compound  space group  system  lab value  theory  remark  result
PbBAsO5  P31  neutral B interstitial, 24-atom cell  -  PBEsol0  doubtful: a hybrid seldom loses a moment, so this one has probably kept a false state from its start  calculated widest gap near the Fermi level 2.341 eV; calculated gap between filled and empty levels 0.000 eV; net spin moment of the cell 0.000 μB; largest spin moment on one atom 0.000 μB
Mg2HgZnTe4  Pm, #6  neutral Mg_i, calculated in a cell of 32 atoms  -  SOGGA11-X  -  calculated widest gap near the Fermi level 2.611 eV; calculated gap between filled and empty levels 2.611 eV
HgZn3Se4  P3m1, #156  Li_Hg, site fraction 1/4  -  DFT-HSE06  -  calculated widest gap near the Fermi level 1.580 eV; calculated gap between filled and empty levels 0.000 eV
stannite Cu2HgGeS4  I-42m  Re substituting for Ge, 1 in 4  undoped Cu2HgGeS4 (high-temperature orthorhombic, Pmn21): band gap = 1.6 eV  DFT-HSE06  -  calculated widest gap near the Fermi level 0.396 eV; calculated gap between filled and empty levels 0.396 eV; net spin moment of the cell 1 μB; largest spin moment on one atom 0.546 μB
gray Se  -  -  band gap = 1.8 eV (hexagonal selenium, quoted experimental value)  GW (G0W0 from r²SCAN)  -  calculated widest gap near the Fermi level 1.274 eV; calculated gap between filled and empty levels 1.274 eV
Cu2Al2STe3  C2  Cl substituting for S, 1 in 4  -  B3LYP  -  calculated widest gap near the Fermi level 1.535 eV; calculated gap between filled and empty levels 0.000 eV
FeSb4  C2  Co substituting for Fe, 1 in 6  -  DFT-r2SCAN  -  calculated widest gap near the Fermi level 0.356 eV; calculated gap between filled and empty levels 0.000 eV
Ag2SbBS4  Pmn21  -  -  PBE0-1/3  -  calculated widest gap near the Fermi level 3.045 eV; calculated gap between filled and empty levels 3.045 eV
rhombohedral double perovskite Ba2BiTaO6  -  neutral Vac_Bi, calculated in a cell of 40 atoms  Ba2BiTaO6 (R-3): band gap = 3.2 eV (film, 40 nm, optical absorption)  DFT-HSE06  -  calculated widest gap near the Fermi level 3.058 eV; calculated gap between filled and empty levels 0.000 eV
ThTa2O7  P-1, #2  neutral Vac_Th, calculated in a cell of 40 atoms  -  BEEF-vdW  -  calculated widest gap near the Fermi level 2.311 eV; calculated gap between filled and empty levels 0.168 eV
Mg2Pb5S7  C2/m, #12  neutral S_i, calculated in a cell of 42 atoms  -  r²SCANh  -  calculated widest gap near the Fermi level 0.914 eV; calculated gap between filled and empty levels 0.914 eV
K2Pb2O3  I2_13, #199  Bi_Pb, site fraction 1/8  -  DFT-HSE06  -  calculated widest gap near the Fermi level 1.598 eV; calculated gap between filled and empty levels 0.000 eV; largest spin moment on one atom 0.170 μB
AcScO3  R-3c, #167  -  -  HISS  -  calculated widest gap near the Fermi level 6.640 eV; calculated gap between filled and empty levels 6.640 eV
H3SBr  R3m, #160  neutral Vac_S, calculated in a cell of 35 atoms  -  DSH  -  calculated widest gap near the Fermi level 6.417 eV; calculated gap between filled and empty levels 6.417 eV
CdZn6Se7  R3m, #160  neutral Cd_Zn (site 3 of 6), calculated in a cell of 42 atoms  -  DFT-PBEsol  -  calculated widest gap near the Fermi level 0.848 eV; calculated gap between filled and empty levels 0.848 eV
SrVZnF6  P312  -  -  DFT-PBEsol  -  calculated widest gap near the Fermi level 0.377 eV; calculated gap between filled and empty levels 0.377 eV